Formula & Symmetry & Case & observed & Functional & Remark & Result \\
\hline
B3 AlAs & - & (001) plane strained biaxially by +1% & unstrained AlAs (zinc blende, F-43m): highest zone-centre phonon = 363 cm⁻¹ (Raman) & CHGNet 0.3.0 (machine-learned potential) & without LO-TO splitting & highest optical phonon frequency at Γ 202 cm^-1 \\
cubic Cu2NiAl & Fm-3m & - & - & DFT-PBEsol & - & formation enthalpy -0.23 eV/atom \\
monoclinic Se & C2/m & - & - & PBE+D4 & doubtful: the k-mesh, or the interpolation on it, may be too coarse & N(E) within ~0.2 eV of EF 0.152 states/eV per atom; mean Fermi velocity ⟨vF⟩ 5.676 10⁵ m/s \\
triclinic Zn4Sn2SiGeN8 & P1 & (001) plane strained biaxially by -3% & - & DFT-r2SCAN & - & CBM effective mass 0.18 mₑ \\
tetragonal SbTe4 & P4/mcc & (001) plane strained biaxially by +1.6% & - & DFT-PBEsol & doubtful & N(E) within ~0.2 eV of EF 0.446 states/eV per atom; strain energy 6.519 meV atom⁻¹ \\
Sr2FeI6 & Fm-3m & - & - & DFT (LDA) & - & calculated minimum direct energy gap 0.393 eV \\
monoclinic AlGa3O6 & Cm & - & Al0.5Ga1.5O3 (alloy, monoclinic beta, C2/m): band gap = 5.15 eV (film, XPS energy loss onset) & r²SCAN+D3(BJ) & - & calculated band gap Eg 3.41 eV \\
alpha-Li2O & - & - & - & DFT-PBEsol & - & calculated minimum direct energy gap 5.329 eV \\
RbFeHfF7 & Cmcm & - & - & PBE+U & - & a-axis lattice constant 6.616 Å; b 11.15 Å; lattice constant c 8.307 Å \\
orthorhombic La2MnSn4 & Cmmm & - & - & DFT-PBE & - & volume per atom 26.9 Å3/atom \\
monoclinic NbTi2VS8 & P2/m & - & - & SevenNet-0 (machine-learned potential) & - & formation enthalpy -0.98 eV/atom \\
monoclinic Ga3AlN4 & Pm & (001) plane strained biaxially by -3% & - & PBE+D3 & - & CBM effective mass 0.22 mₑ \\
tetragonal Mn4CoNi5 & P4/mmm & - & - & PET-OMat-S (machine-learned potential) & doubtful: it relaxed to a cell whose proportions differ from the given one's by over 8% & formation enthalpy -0.01 eV/atom \\
orthorhombic Bi2TaSbO8 & Immm & - & - & DFT-r2SCAN & - & a-axis lattice constant 6.529 Å; b 7.156 Å; lattice constant c 7.316 Å; ρ_calc 8.245 g/cm3; average nearest-neighbour interatomic distance 2.036 Å \\
6H-SiC & - & - & - & PW91 & doubtful: it includes the strain energy of another functional's geometry & relative energy vs. the R3m polymorph -0.64 meV atom⁻¹ \\
trigonal Ba2SbNbSe6 & P-3m1 & - & - & PET-MAD-S 1.6 (machine-learned potential) & - & formation enthalpy -1.26 eV/atom \\